Calculated properties

Q: What does r²SCAN give for SrSc2S4 in Pnma?
A: The average linear CTE at 1000 K is 12.2 ppm/K and the average linear CTE at 1300 K is 12.3 ppm/K.

Q: What does r²SCAN give for NiAs-type CrTe in P63/mmc?
A: The average linear CTE at 100 K is 12.4 ppm/K, the average linear CTE at 200 K is 15.3 ppm/K, the average linear CTE at 300 K is 16.0 ppm/K, the average linear CTE at 400 K is 16.2 ppm/K, the average linear CTE at 500 K is 16.4 ppm/K and the average linear CTE at 700 K is 16.5 ppm/K.
When CrTe (P63/mmc) is measured, the linear thermal expansion coefficient is -9.6 10⁻⁶/K (280 to 340 K, variable-temperature X-ray diffraction).

Q: What does r²SCAN give for Sr11In7 in Fm-3m?
A: The average linear CTE at 100 K is 15.5 ppm/K, the average linear CTE at 200 K is 17.1 ppm/K, the average linear CTE at 300 K is 17.4 ppm/K, the average linear CTE at 400 K is 17.5 ppm/K, the average linear CTE at 500 K is 17.6 ppm/K and the average linear CTE at 700 K is 17.6 ppm/K.

Task: estimate the r²SCAN+U result for MgV2O4 in I4_1/a.
Answer: average linear CTE at 1000 K 7.4 ppm/K and average linear CTE at 1300 K 7.5 ppm/K

Q: What does r²SCAN give for BaGd2O4 in Pnma?
A: The average linear CTE at 100 K is 5.8 ppm/K, the average linear CTE at 200 K is 8.9 ppm/K, the average linear CTE at 300 K is 10.1 ppm/K, the average linear CTE at 400 K is 10.7 ppm/K, the average linear CTE at 500 K is 10.9 ppm/K and the average linear CTE at 700 K is 11.2 ppm/K.

Q: What does r²SCAN give for Fe5SiB2 in I4/mcm?
A: The average linear CTE at 100 K is 3.2 ppm/K, the average linear CTE at 200 K is 6.5 ppm/K, the average linear CTE at 300 K is 7.9 ppm/K, the average linear CTE at 400 K is 8.6 ppm/K, the average linear CTE at 500 K is 8.9 ppm/K and the average linear CTE at 700 K is 9.1 ppm/K.

Q: What does r²SCAN give for X1-gadolinium orthosilicate?
A: The average linear CTE at 100 K is 4.9 ppm/K, the average linear CTE at 200 K is 7.4 ppm/K, the average linear CTE at 300 K is 8.5 ppm/K, the average linear CTE at 400 K is 9.0 ppm/K, the average linear CTE at 500 K is 9.4 ppm/K and the average linear CTE at 700 K is 9.7 ppm/K.

Task: estimate the r²SCAN result for ordered Cd0.125Zn0.875Se in F-43m.
Answer: average linear CTE at 1000 K 8.4 ppm/K and average linear CTE at 1300 K 8.4 ppm/K

Q: What does r²SCAN give for AlB2-type titanium diboride?
A: The average linear CTE at 1000 K is 7.9 ppm/K and the average linear CTE at 1300 K is 8.1 ppm/K.

Task: estimate the r²SCAN result for B3 beryllium monosulfide.
Answer: average linear CTE at 100 K 1.0 ppm/K, average linear CTE at 200 K 4.2 ppm/K, average linear CTE at 300 K 6.6 ppm/K, average linear CTE at 400 K 7.9 ppm/K, average linear CTE at 500 K 8.6 ppm/K and average linear CTE at 700 K 9.3 ppm/K

Q: What does r²SCAN give for A15 Ta3Sn?
A: The average linear CTE at 1000 K is 7.3 ppm/K and the average linear CTE at 1300 K is 7.3 ppm/K.

Q: What does r²SCAN give for Ba4Ta2O9 in P63/m?
A: The average linear CTE at 1300 K is 6.7 ppm/K.

Q: What does r²SCAN give for L21 Ru2MnGe?
A: The average linear CTE at 100 K is 4.9 ppm/K, the average linear CTE at 200 K is 7.7 ppm/K, the average linear CTE at 300 K is 8.4 ppm/K, the average linear CTE at 400 K is 8.7 ppm/K, the average linear CTE at 500 K is 8.9 ppm/K and the average linear CTE at 700 K is 9.1 ppm/K.

Q: What does r²SCAN+rVV10 give for ordered Hg0.5Cd0.5Te in P-4m2?
A: The average linear CTE at 100 K is 1.8 ppm/K, the average linear CTE at 200 K is 3.5 ppm/K, the average linear CTE at 300 K is 3.9 ppm/K, the average linear CTE at 400 K is 4.1 ppm/K, the average linear CTE at 500 K is 4.1 ppm/K and the average linear CTE at 700 K is 4.2 ppm/K.

Q: What does r²SCAN give for AlB2-type hafnium diboride in P6/mmm?
A: The average linear CTE at 100 K is 1.8 ppm/K, the average linear CTE at 200 K is 3.6 ppm/K, the average linear CTE at 300 K is 5.0 ppm/K, the average linear CTE at 400 K is 5.9 ppm/K, the average linear CTE at 500 K is 6.4 ppm/K and the average linear CTE at 700 K is 6.9 ppm/K.
Experiment gives it a linear thermal expansion coefficient of 5.3 10⁻⁶/K (ceramic, mean up to the given temperature).

Task: estimate the r²SCAN result for Nb3AsTe3 in P63/m.
Answer: average linear CTE at 100 K 7.5 ppm/K, average linear CTE at 200 K 9.8 ppm/K, average linear CTE at 300 K 10.4 ppm/K, average linear CTE at 400 K 10.7 ppm/K, average linear CTE at 500 K 10.9 ppm/K and average linear CTE at 700 K 11.1 ppm/K

Q: What does r²SCAN give for TbMn2Si2 in I4/mmm?
A: The average linear CTE at 100 K is 6.6 ppm/K, the average linear CTE at 200 K is 10.6 ppm/K, the average linear CTE at 300 K is 11.9 ppm/K, the average linear CTE at 400 K is 12.4 ppm/K, the average linear CTE at 500 K is 12.6 ppm/K and the average linear CTE at 700 K is 12.7 ppm/K.

Q: What does r²SCAN give for GeSi3 in P-4m2?
A: The average linear CTE at 100 K is 0.3 ppm/K, the average linear CTE at 200 K is 2.5 ppm/K, the average linear CTE at 300 K is 3.7 ppm/K, the average linear CTE at 400 K is 4.2 ppm/K, the average linear CTE at 500 K is 4.5 ppm/K and the average linear CTE at 700 K is 4.8 ppm/K.

Task: estimate the r²SCAN result for LaY3O6 in Ia-3.
Answer: average linear CTE at 100 K 2.2 ppm/K, average linear CTE at 200 K 5.3 ppm/K, average linear CTE at 300 K 6.7 ppm/K, average linear CTE at 400 K 7.3 ppm/K, average linear CTE at 500 K 7.6 ppm/K and average linear CTE at 700 K 7.9 ppm/K

Q: What does r²SCAN give for Cu2Nb8O21 in C2/m?
A: The average linear CTE at 1000 K is 6.7 ppm/K and the average linear CTE at 1300 K is 6.8 ppm/K.

Task: estimate the r²SCAN result for M'-yttrium orthotantalate.
Answer: average linear CTE at 1000 K 9.9 ppm/K

Task: estimate the r²SCAN result for tantalum digermanide (TaGe2) in P6_222.
Answer: average linear CTE at 100 K 6.5 ppm/K, average linear CTE at 200 K 8.9 ppm/K, average linear CTE at 300 K 9.5 ppm/K, average linear CTE at 400 K 9.8 ppm/K, average linear CTE at 500 K 9.9 ppm/K and average linear CTE at 700 K 10.0 ppm/K

Task: estimate the r²SCAN result for YCo12B6 in R-3m.
Answer: average linear CTE at 1000 K 11.4 ppm/K and average linear CTE at 1300 K 11.6 ppm/K

Task: estimate the r²SCAN result for chalcopyrite zinc silicon diarsenide.
Answer: average linear CTE at 1000 K 7.5 ppm/K and average linear CTE at 1300 K 7.5 ppm/K